Calculated properties

When Sr2ZrTiO6 [Amm2] (at 6 GPa) is calculated with SevenNet-l3i5+D3(BJ) (machine-learned potential), the atomic volume is 13.0 A^3/atom.
We ran PBE+U on CuNiGaF<sub>6</sub> [P321, No. 150] and found that its atomic volume is 12.1 A^3/atom.
When ordered Sn<sub>0.25</sub>Ge<sub>0.75</sub>O<sub>2</sub> [P3m1, No. 156] is calculated with MACE-MPA-0 (machine-learned potential), the atomic volume is 23.4 A^3/atom.
We ran PBE+U on KMnBO<sub>3</sub> [P6<sub>3</sub>/mmc, No. 194] and found that its atomic volume is 12.3 A^3/atom.
When Ga2PSb [P3m1] is calculated with BLYP, the atomic volume is 27.4 A^3/atom.
We ran PET-MAD-S 1.6 (machine-learned potential) on magnesium metasilicate [C2/m, No. 12] (+4.5% biaxial strain parallel to (001)) and found that its atomic volume is 10.7 A^3/atom. As measured, unstrained MgSiO3 (Pbca) has a volume of 10.41 Å³/atom (diffraction).
When Ta<sub>2</sub>Ag [I4/mcm, No. 140] is calculated with EAM (force field), the atomic volume is 18.4 A^3/atom.
When ordered MgS<sub>0.5</sub>Te<sub>0.5</sub> [P3m1, No. 156] (-1% biaxial strain parallel to (0001)) is calculated with PBEsol, the atomic volume is 27.3 A^3/atom.
We ran PBE on wurtzite aluminum nitride [P6<sub>3</sub>mc, No. 186] (-1.5% biaxial strain parallel to (0001)) and found that its atomic volume is 10.4 A^3/atom. In the lab, unstrained AlN (P63mc) shows a volume of 10.43 Å³/atom (diffraction).
When Co<sub>5</sub>Pd<sub>2</sub> [C2/m, No. 12] is calculated with MACE-MPA-0 (machine-learned potential), the atomic volume is 12.4 A^3/atom.
We ran CHGNet 0.3.0 (machine-learned potential) on Y<sub>2</sub>Re<sub>4</sub>SiGeC<sub>2</sub> [Amm2, No. 38] (-1.6% biaxial strain parallel to (001)) and found that its atomic volume is 15.9 A^3/atom.
When Ga<sub>2</sub>AlN<sub>3</sub> [P3m1, No. 156] (+2% biaxial strain parallel to (11-20)) is calculated with PET-OMAD-S (machine-learned potential), the atomic volume is 11.4 A^3/atom.
We ran r2SCAN on Cs<sub>2</sub>PdAs<sub>2</sub> [Cmcm, No. 63] and found that its atomic volume is 34.5 A^3/atom.
When ordered Ga<sub>0.25</sub>Al<sub>0.75</sub>S [I-42m, No. 121] (at 7.5 GPa) is calculated with r2SCAN, the atomic volume is 17.9 A^3/atom.
We ran PBE on cadmium oxide [Fm-3m, No. 225] and found that its atomic volume is 13.7 A^3/atom. In the lab, it shows a volume of 12.95 Å³/atom (diffraction).
When Ag2NiSn [P4/nmm] (+2% biaxial strain in the (110) plane) is calculated with PBEsol, the atomic volume is 16.4 A^3/atom.
When cubic tungsten(VI) oxide is calculated with PBEsol, the atomic volume is 13.8 A^3/atom. Experimentally, WO3 (P21/c) has a volume of 13.24 Å³/atom (diffraction).
We ran PET-OMat-S (machine-learned potential) on MoSeO<sub>4</sub> [P2/m, No. 10] (at 7.5 GPa) and found that its atomic volume is 11.5 A^3/atom.
We ran PBE on CoNiZnSn [P4mm] (-1.2% biaxial strain in the (001) plane) and found that its atomic volume is 13.8 A^3/atom.
When LiSbS<sub>3</sub> [R3c, No. 161] is calculated with PET-OMAD-S+D3(BJ) (machine-learned potential), the atomic volume is 19.0 A^3/atom.
We ran PBEsol on Nb<sub>3</sub>WO<sub>8</sub> [Cmmm, No. 65] (+2% biaxial strain parallel to (010)) and found that its atomic volume is 11.9 A^3/atom.
We ran PW91 on cubic perovskite barium zirconate and found that its atomic volume is 15.1 A^3/atom. In the lab, it shows a volume of 14.73 Å³/atom (diffraction).
When WNb3 [P4/mmm] (+1.6% biaxial strain in the (100) plane) is calculated with PET-OMat-S (machine-learned potential), the atomic volume is 17.8 A^3/atom.
We ran PBEsol on Sr5W5Si6 [Cm] and found that its atomic volume is 23.0 A^3/atom.